First-principles data

- Dy3Ir3Ga8 (Immm): r²SCAN mean atomic volume 18 Å^3/atom
- intermetallic Hf4V3Mn5 (Amm2): r²SCAN mean atomic volume 16 Å^3/atom
- Sc4Pt5Al (P4/mmm): r²SCAN mean atomic volume 17 Å^3/atom
- Rb3La2InS6 (rubidium lanthanum indium sulfide) (C2/m): r2SCAN+rVV10 mean atomic volume 29 Å^3/atom
- Pr2MoTe4O14 (P-1): r²SCAN mean atomic volume 16 Å^3/atom; vs experiment: volume = 16.03 Å³/atom (293 K, diffraction)
- Sc6SiSe2S3 (C2/m): r²SCAN mean atomic volume 19 Å^3/atom
- intermetallic CaYIrPd (F-43m): r²SCAN mean atomic volume 20 Å^3/atom
- intermetallic SrCa4InAl5 (P-6m2): r²SCAN mean atomic volume 26 Å^3/atom
- HgIn2Te3Se (P1): r2SCAN+rVV10 mean atomic volume 34 Å^3/atom
- intermetallic Sc2RhIrIn4 (Amm2): r²SCAN mean atomic volume 20 Å^3/atom
- Zr3Pd5 (P4/mmm): r²SCAN mean atomic volume 18 Å^3/atom
- TiO2 (titanium oxide) (Pbcn): r²SCAN mean atomic volume 10 Å^3/atom; vs experiment: TiO2 (P42/mnm): volume = 10.41 Å³/atom (diffraction)
- intermetallic Ti3Ir4Al8 (Fm-3m): r²SCAN mean atomic volume 15 Å^3/atom
- intermetallic Y5Ga2Bi (I4/mcm): r²SCAN mean atomic volume 27 Å^3/atom
- RbPuO4 (rubidium plutonium oxide) (P21/c): r²SCAN mean atomic volume 17 Å^3/atom
- La3Pt7Si4 (lanthanum platinum silicide) (C2/m): r²SCAN mean atomic volume 18 Å^3/atom
- Sr2Pd6AlP (R-3m): r²SCAN mean atomic volume 20 Å^3/atom
- Rb5Cl2F3 (C2/m): r2SCAN+rVV10 mean atomic volume 27 Å^3/atom
- La3ZnGa2 (P4/mmm): r²SCAN mean atomic volume 27 Å^3/atom
- YMgB14 (yttrium magnesium boride) (Imma): r²SCAN mean atomic volume 8 Å^3/atom
- KZnAsCl6 (P312): r2SCAN+rVV10 mean atomic volume 27 Å^3/atom
- Rb3CaAs2O6 (P-3m1): r²SCAN mean atomic volume 19 Å^3/atom
- C8H6N4 (P-1): r2SCAN+rVV10 mean atomic volume 10 Å^3/atom
- Ba2PaWO6 (barium protactinium tungsten oxide) (Fm-3m): r2SCAN+U mean atomic volume 16 Å^3/atom
- Ba4AsP2 (I-42d): r2SCAN+rVV10 mean atomic volume 33 Å^3/atom
- ScHfTi2N4 (scandium hafnium titanium nitride) (P2/m): r²SCAN mean atomic volume 10 Å^3/atom
- intermetallic MgIrGa5 (P4/mmm): r²SCAN mean atomic volume 17 Å^3/atom
- InGa2Te4 (indium gallium telluride) (P-42m): r2SCAN+rVV10 mean atomic volume 33 Å^3/atom
- C8H9CuF8N4Sb (P4/nmm): r2SCAN+rVV10 mean atomic volume 10 Å^3/atom
- Dy(HCO2)3 (R3m): r²SCAN mean atomic volume 9 Å^3/atom
- Rb2HgIn2I6 (rubidium mercury indium iodide) (P-1): r2SCAN+rVV10 mean atomic volume 41 Å^3/atom
- ZrIn2Sb (zirconium indium antimonide) (P4mm): r²SCAN mean atomic volume 24 Å^3/atom